DFT results

Compound; Symmetry; Case; Functional; V/N [A^3/atom]; observed
GaIn4AsBi4; R3m; -; GGA-PBEsol; 34.8; -
AgPtIr2W4; Pmm2; (001) in-plane biaxial strain of -1%; r²SCAN; 15.1; -
Cd2Hg2STe3; Pmmm; -; MACE-MPA-0 (machine-learned potential); 27.6; -
AlSCl; R3m; -; r2SCAN+D3(BJ); 22.9; -
ZrCs2ClBr5; I4mm; -; GGA-PBEsol; 34.3; -
CoPdPt6Ni6; Cm; -; EAM (force field); 12.9; -
C10H6Br2AgCl4N2; P-1; at 1 GPa; rVV10; 14.2; -
Ni4Co4Mn; I4/mmm; -; MEAM (force field); 11.1; -
InRu2Y3; P4/mmm; uniaxial strain ε = +1% along [100]; PET-MAD-S 1.6 (machine-learned potential); 21.8; -
cubic BaZrO3; Pm-3m; -2% biaxial strain in the (110) plane; TM; 14.5; unstrained BaZrO3 (Pm-3m): volume = 14.73 Å³/atom (diffraction)
Sn7S2Se2Te3; C2/m; uniaxial strain ε = +3% along [100]; GGA-PBEsol; 28.1; -
Zn3NiGd2; Pmm2; uniaxial strain ε = +0.75% along [010]; PET-OMat-S (machine-learned potential); 20.0; -
AuCaBa2; Pmmn; (100) in-plane biaxial strain of -0.8%; r²SCAN; 44.4; -
Ga2AlN3; C222; -; PET-OMAD-S (machine-learned potential); 11.1; -
Ge2Zn2S3Te; Cm; -; GGA-PBEsol; 20.5; -
FeCo2Ni5; Cmmm; -; GGA-PBEsol; 10.5; -
SrPtH4; Immm; -; r2SCAN-L; 12.3; -
Mn2Pt10AsP; I4/mmm; spins alternating (101) planes; HISS; 15.3; -
HgCl2 (mercuric chloride); Pnma; -; r2SCAN+D3(BJ); 26.8; volume = 27.37 Å³/atom (diffraction)
CuCoLa2Si4; Amm2; -; r²SCAN; 18.3; -
AlCrF6; R-3; -; MACE-MPA-0 (machine-learned potential); 12.7; -
Fe8Co4SnGe3; P-43m; -; HSE06; 12.8; -
In6Sn6P2N; C2/m; -; PET-OMat-S (machine-learned potential); 25.5; -
BiSr2I; R-3m; ordered, space group P2/m, 50% unlike pairs; r²SCAN; 41.3; -